Benchmark for Pd3P2S8 (P-3m1)

Lattice constant a
- calculated, rVV10: 6.935 Å
- calculated, r2SCAN+rVV10: 6.882 Å
- calculated, PBE0: 7.182 Å
- calculated, DFT (PBE): 7.251 Å
- calculated, PBE+D3: 6.805 Å
- calculated, DFT (PBEsol): 6.94 Å
- calculated, rev-vdW-DF2: 6.871 Å
- calculated, optB88-vdW: 6.92 Å
- calculated, r2SCAN-L: 7.035 Å
- calculated, r2SCAN+D3(BJ): 6.866 Å
- calculated, r2SCAN meta-GGA: 7.057 Å
- calculated, HSE06 hybrid DFT: 7.192 Å
- calculated, r2SCAN0: 7.048 Å
- calculated, DFT-LDA: 6.731 Å
- measured: 6.836 Å (trigonal, single crystal)

Lattice constant c
- calculated, rVV10: 7.345 Å
- calculated, r2SCAN-L: 7.374 Å
- calculated, r2SCAN meta-GGA: 7.317 Å
- calculated, OFR2: 7.286 Å
- calculated, DFT-LDA: 7.165 Å
- calculated, r2SCAN+D4: 7.238 Å
- calculated, DFT (PBE): 7.619 Å
- calculated, PBE0: 7.468 Å
- calculated, vdW-DF2: 7.527 Å
- calculated, DFT (PBEsol): 7.259 Å
- calculated, HSE06 hybrid DFT: 7.488 Å
- calculated, r2SCANh: 7.313 Å
- calculated, optB86b-vdW: 7.3 Å
- calculated, revPBE+D3: 7.221 Å
- measured: 7.239 Å (diffraction)

Highest zone-center phonon (calculated without LO-TO splitting)
- calculated, PBE+D3(BJ): 700.6 cm⁻¹
- calculated, r2SCAN meta-GGA: 722 cm⁻¹
- calculated, r2SCAN+rVV10: 717 cm⁻¹
- measured: 720 cm⁻¹ (Raman)